- LiAgCl2 in R3m, No. 160: PET-OMat-S+D3(BJ) (machine-learned potential) ΔEf -1.30 eV atom⁻¹
- MgRh6P4 in P-6m2, No. 187, ε_biax = +2% in the (0001) plane: GGA-PBEsol V/N 13.7 Å3/atom; vs measured: unstrained MgRh6P4 (P-6m2): volume 13.69 Å³/atom (diffraction)
- CoCu in Pmmn, No. 59, lattice parameters set to PtCu values: TPSS magnetic moment 0.87 μ_B/atom
- HfSnO4 in C2/m, No. 12: GGA-PBE V/N 14.3 Å3/atom
- AgI in Fm-3m: r²SCAN calculated minimum direct band gap 3.112 eV; vs measured: AgI (wurtzite, P63mc): band gap 2.8 eV (300 K)
- ordered Ge0.25Si0.75O2 in P2/m, No. 10: rev-vdW-DF2 conduction-band effective mass 0.46 mₑ
- Na2CO3 in C2/m, No. 12, ε_biax = -1.5% in the (001) plane: r²SCAN conduction-band effective mass 0.61 mₑ
- LiMn2Te4 in Fd-3m, No. 227, non-spin-polarized: DFT-LDA (remark: doubtful: it includes the strain energy of another functional's geometry) energy relative to the FM-initialized state 389.0 meV per Mn atom